Computed values

* tetragonal RuIn$_3$ (space group P4$_2$/mnm, no. 136): rVV10 cell length a 7.145 angstrom, c lattice constant 7.413 angstrom [experiment: a = 6.995, c = 7.236 Å (powder X-ray diffraction)]
* monoclinic HfO$_2$ (space group P2$_1$/c, no. 14): HSEsol E$_{form}$ -3.7 eV/atom [experiment: formation enthalpy -1145 kJ/mol (298 K, Barin thermochemical tables)]
* orthorhombic In$_4$Te$_3$ (space group Pnnm, no. 58): HSE06 calculated E$_g$ 0.6 eV [experiment: band gap 0.48 eV (In4Se3 type, orthorhombic, direct)]
* triclinic K$_2$Mn(SO$_4$)$_2$·2H$_2$O (space group P-1, no. 2): revPBE+D3 (remark: D3 may have made this false) volume 12 Å³ per atom [experiment: volume 11.94 Å³/atom (diffraction)]
* orthorhombic DyFeO$_3$ (space group Pnma, no. 62): BLYP (remark: of the electrons alone, at long wavelengths) index of refraction 3.45, birefringence 0.206 [experiment: size of the birefringence 0.034 (orthorhombic perovskite, at 633 nm)]
* tetragonal Y$_2$Fe$_{14}$B (space group P4$_2$/mnm, no. 136): HSEsol spin moment at the Y site 0.48 μ_B, spin moment at the Fe site 3.13 μ_B, spin moment at the B site 0.31 μ_B [experiment: ordered moment 2.44 μB (for Fe, 20 K, 4c site, neutron diffraction)]
* α-BiTaO$_4$, on the r2SCAN structure: QSGW with the vertex calculated smallest direct gap 5.56 eV [experiment: BiTaO4 (P-1): band gap 3.06 eV (powder, UV-vis diffuse reflectance)]
* monoclinic CsCdInTe$_3$ (space group C2/c, no. 15): revPBE+D3 (remark: it relaxed far from the starting structure) cell length a 12.535 angstrom, length of lattice vector b 12.534 angstrom, c lattice constant 24.466 angstrom, lattice parameter β 100.57 °